First-principles data

Crystal  Symmetry  System  Functional  Remark  Result  measured
monoclinic W<sub>3</sub>Re  P2/m  -  PBE  -  E<sub>form</sub> 0.05 eV per atom  -
TiSnTaTe<sub>6</sub>  -  sheet  WC  -  electronic DOS in a window of about ±0.2 eV centered on the Fermi energy 0.385 states/eV per atom  -
CSi2O6  C2  -  GW (G0W0@PBE)  -  theoretical minimum direct band gap 9.448 eV  -
monoclinic Si<sub>3</sub>Ge<sub>3</sub>N<sub>8</sub>  Cc  shear strain of +5.4% between the [001] and [010] directions  PBEsol  -  conduction-band effective mass 0.38 m_e  -
InGa3O6  Cm  -  LDA  -  conduction-band effective mass 0.22 m_e  -
rutile GeO2  P42/mnm  +1.12% shear strain between [110] and [001]  rigid-ion Morse (force field)  without LO-TO splitting  ω<sub>max</sub>(Γ) 975 cm^-1  unstrained GeO2 (rutile-type, P42/mnm): highest zone-centre phonon = 873 cm⁻¹ (300 K, micro-Raman spectroscopy)
monoclinic SiGe<sub>5</sub>N<sub>8</sub>  Pm  -  HSE06@PBE  -  theoretical minimum direct band gap 4.015 eV  -
Cs2SnI6  Fm-3m  -0.75% uniaxial strain along [111]  HSE06@PBE  -  theoretical band gap 0.95 eV  -
hexagonal HfCo<sub>6</sub>Ge<sub>4</sub>Si<sub>2</sub>  P-6m2  under biaxial strain of +1% in the (11-20) plane  PBEsol  -  volume 12.5 Å³/atom  -
hexagonal WMoTe<sub>4</sub>  P-6m2  -  PET-MAD-S 1.6 (machine-learned potential)  doubtful: it includes the strain energy of another functional's geometry  E<sub>form</sub> -0.19 eV per atom  -
Zn2As2O7  C2/m  +0.5% biaxial strain in the (100) plane  PBE  -  volume 12.6 Å³/atom  unstrained Zn2As2O7 (C2/c): volume = 12.13 Å³/atom (240 K, diffraction)
tetragonal Ba<sub>2</sub>TiZrO<sub>6</sub>  P4/mmm  -  r2SCANh  -  theoretical band gap 3.45 eV  Ba2TiZrO6 (alloy, Pm-3m): band gap = 3.3 eV (diffuse reflectance)
monoclinic KYAg<sub>8</sub>  C2/m  -  PBE  -  E<sub>form</sub> -0.01 eV per atom  -
trigonal YIn<sub>2</sub>N<sub>3</sub>  P-3m1  -  r2SCAN+rVV10  -  volume 13.2 Å³/atom  -
InGaAs2  R-3m  on the lattice of InGaSb2  r2SCAN  -  electronic DOS in a window of about ±0.2 eV centered on the Fermi energy 0.702 states/eV per atom; average v<sub>F</sub> 6.531 10⁵ m/s  -
Sb2Se3  Pnma  +3% uniaxial strain along [010]  LDA  -  harmonic average of the effective mass of holes over crystal directions 0.347 m_e  -
tetragonal Rb<sub>3</sub>NbS<sub>4</sub>  I-42m  -  PBEsol  -  volume 40.0 Å³/atom  -
Heusler LiAg2Sn  Fm-3m  -  PBE  without LO-TO splitting  ω<sub>max</sub>(Γ) 262 cm^-1  -
orthorhombic Pb<sub>2</sub>SSe  Pmm2  -0.5% strain applied along the [010] axis  WC  doubtful  volume 27.5 Å³/atom  -
BaCo2Ge2O7  Cmcm  -  r2SCAN  -  maximum local spin moment 2.640 Bohr magnetons  -
tetragonal BST 50/50  I4mm  -  PBE  -  volume 12.9 Å³/atom  -
monoclinic Sn<sub>3</sub>Ge<sub>4</sub>SeTe<sub>6</sub>  Cm  under biaxial strain of -2% in the (001) plane  r2SCAN  -  lattice parameter a 7.695 Å; lattice parameter b 4.194 Å; c lattice constant 25.39 Å; mass per unit volume 6.112 g/cc; mean nearest-neighbour (NN) spacing 2.842 Å; minimum first-shell coordination distance d<sub>min</sub> of Se 2.663 Å  -
Zr3TiO8  I-42m  +1.5% biaxial strain in the (001) plane, other dimensions held  MACE-MPA-0 (machine-learned potential)  -  energy relative to the unstrained structure 8.254 meV/atom; mean biaxial stress (tension positive) 7.453 GPa  -
trigonal Al<sub>3</sub>As<sub>2</sub>Sb  P3m1  -  r2SCAN  -  lowest zone-centre optic mode frequency (negative when imaginary) 39.63 cm^-1  -